{"formula": "Si3Te2S", "sg": "P-3m1", "xc": "r2SCAN+rVV10", "net magnetization [Bohr magnetons per atom]": 0.0}
{"formula": "cubic iron", "sg": "I-43m", "xc": "r²SCAN", "atomic volume [Å³ per atom]": 12, "observed": "Fe (Im-3m): volume = 11.77 Å³/atom (300 K, diffraction)"}
{"formula": "rock-salt strontium telluride", "xc": "r²SCAN", "calculated density [g/cm3]": 4.74, "E_coh per atom [eV/atom]": 4.07, "observed": "density = 4.83 g/cm³ (rock-salt), cohesive energy = 660 kJ/mol, or 3.42 eV per atom (heats of formation)"}
{"formula": "trigonal VAgRb₂Cl₆", "sg": "P-3m1", "case": "bands: r2scan, kelvin: 600", "xc": "r2SCAN+DMFT on the frontier bands at 600 K", "instantaneous local magnetic moment along one axis from DMFT on the frontier bands [μB]": 2}
{"formula": "tetragonal Ga₂Ba₂KF₁₁", "sg": "I4/mmm", "xc": "derived from G0W0 from HSE06", "G0W0 correction to the HSE06 band gap [eV]": 2.87}
{"formula": "D022 tantalum trialuminide", "sg": "I4/mmm", "xc": "PBEsol+DMFT at 600 K with a fixed double counting, paramagnetic", "gap in the paramagnetic DMFT spectral function [eV]": 0.0, "correlation-induced mass enhancement calculated with DMFT": 1.06, "γ per formula unit (DMFT) [mJ/(mol K²)]": 1.9, "largest single-axis instantaneous local moment from dynamical mean-field theory [μB]": 1.68, "max. long-lived local moment mz (DMFT, PM phase) [μB]": 0.00, "observed": "band gap = 0 eV (metallic, no gap)"}
{"formula": "double perovskite NbScBa₂O₆", "xc": "r²SCAN", "bulk elastic modulus [GPa]": 160}
{"formula": "MnCu2Ag", "sg": "Fm-3m", "case": "u: 6.0, double counting: fixed, bands: r2scan, kelvin: 600", "xc": "r2SCAN+DMFT at 600 K with U = 6 eV and a fixed double counting, paramagnetic", "gap in the paramagnetic DMFT spectral function [eV]": 0.0, "max. long-lived local moment mz (DMFT, PM phase) [μB]": 3.62, "largest single-axis instantaneous local moment from dynamical mean-field theory [μB]": 3.73}
{"formula": "Ruddlesden-Popper ZrSr₂O₄", "xc": "r²SCAN", "net magnetization [Bohr magnetons per atom]": 0.0}
{"formula": "orthorhombic BaGe₆N₈", "sg": "Imm2", "case": "compare: mixture", "xc": "BEEF-vdW", "DFT formation energy E_form (BEEF-vdW) [eV/atom]": -0.159, "standard deviation σ_BEEF of the formation energy E_f [eV/atom]": 0.112, "uncertainty in the energy above the competing-phase mixture [meV per atom]": 6, "share of ensemble functionals that energetically favor it over the mixture of competing phases [%]": 100}
{"formula": "orthorhombic calcium hafnate", "sg": "Pnma", "xc": "G0W0 from r2SCAN, before the exciton", "calculated G0W0 band gap without excitonic effects [eV]": 6.88}
{"formula": "PbZnF6", "sg": "R-3", "xc": "r²SCAN", "atomic volume [Å³ per atom]": 14, "observed": "volume = 13.86 Å³/atom (diffraction)"}
{"formula": "Sr3CaS4", "sg": "Cmmm", "xc": "r2SCAN+rVV10", "calculated density [g/cm3]": 3.42, "energy relative to competing phases [meV per atom]": 14, "E_coh per atom [eV/atom]": 5.02}
{"formula": "triclinic C₁₈H₅BO₂NSClF₁₀", "sg": "P-1", "xc": "HSE06+D3", "calculated E_gap [eV]": 4.5}
{"formula": "tetragonal RhTiSb", "sg": "P4/nmm", "xc": "r2SCANh", "calculated E_gap [eV]": 0.0}
{"formula": "triclinic ordered AuI₁.₅Cl₀.₅", "sg": "P-1", "case": "(1-10) facet", "xc": "r2SCAN+rVV10", "remark": "perhaps lowered by a distortion", "surface energy γ [J m-2]": 0.2}
{"formula": "hexagonal SrNaAs", "sg": "P-62m", "xc": "HSE", "calculated minimum vertical gap between the valence and conduction bands [eV]": 1.61}
{"formula": "Ca4Sb2Te", "sg": "I-42d", "xc": "G0W0 from HSE06", "minimum direct G0W0 band gap (HSE06 starting point) [eV]": 2.62, "Eg^dir − Eg (HSE06+G0W0) [eV]": 0.29}
{"formula": "orthorhombic Sb₃AsS₆", "sg": "Pmc2₁", "case": "(001) facet", "xc": "r2SCAN+rVV10", "surface energy γ [J m-2]": 0.2}
{"formula": "BiAl(BO3)2", "sg": "R-3", "xc": "AFQMC on cohesion (against r2SCAN)", "AFQMC correction to the cohesive energy [eV/atom]": -0.01}
{"formula": "TbRh2Ge2", "sg": "I4/mmm", "case": "(103) surface", "xc": "r²SCAN", "vacuum work function [eV]": 4.3}
{"formula": "zinc-blende beryllium polonide", "xc": "the RPA on formation and cohesion (on r2SCAN's orbitals)", "RPA cohesive energy [eV/atom]": 2.98, "RPA-calculated E_form [eV/atom]": -0.263}
{"formula": "pyrite-type PtBi2", "sg": "Pa-3", "xc": "r²SCAN", "calculated density [g/cm3]": 13.13, "energy relative to competing phases [meV per atom]": 13, "E_coh per atom [eV/atom]": 3.68, "density of states at the Fermi level [per eV per atom]": 0.28, "observed": "density = 13.526 g/cm³ (pyrite, 298 K)"}
{"formula": "Li2CdGeS4", "sg": "Pmn21", "xc": "the Wannier-Mott model (on r2SCAN's masses and permittivity)", "remark": "by the Wannier-Mott model", "Eb (lowest singlet exciton, G0W0 QP levels) [eV]": 0.141}
{"formula": "cubic GaFe₂Si", "sg": "Fm-3m", "case": "double counting: fixed, bands: r2scan, kelvin: 600", "xc": "r2SCAN+DMFT at 600 K with a fixed double counting", "magnetic-ion character at the poorer band edge in DMFT, set to 0 if gapless or if a wide band determines the gap [%]": 0.00}
{"formula": "cubic NiCo₇Si₁₆", "sg": "Fm-3m", "case": "(110) facet, no spin", "xc": "r²SCAN", "surface energy γ [J m-2]": 1.9}
{"formula": "B2 ScRu", "sg": "Pm-3m", "xc": "r²SCAN", "bulk elastic modulus [GPa]": 152}
{"formula": "DyP", "sg": "Fm-3m", "xc": "r²SCAN", "shear modulus [GPa]": 66, "elastic modulus (E) [GPa]": 161}
{"formula": "orthorhombic BaGeSe₃", "sg": "Cmce", "xc": "r2SCAN+rVV10", "calculated density [g/cm3]": 5.14, "energy relative to competing phases [meV per atom]": 45, "E_coh per atom [eV/atom]": 4.06, "observed": "BaGeSe3 (Pnnm): density = 4.93 g/cm³ (single crystal, X-ray density, X-ray diffraction)"}
{"formula": "L12 trinickel aluminide", "xc": "r2SCAN+DMFT at 600 K with a fixed double counting", "magnetic-ion character at the poorer band edge in DMFT, set to 0 if gapless or if a wide band determines the gap [%]": 0.00}
{"formula": "orthorhombic FeMnP₂", "sg": "Pmc2₁", "case": "(110) facet", "xc": "r²SCAN", "surface energy γ [J m-2]": 1.3}
{"formula": "zinc-blende aluminum phosphide", "xc": "r2SCAN+rVV10", "shear modulus [GPa]": 51, "elastic modulus (E) [GPa]": 129}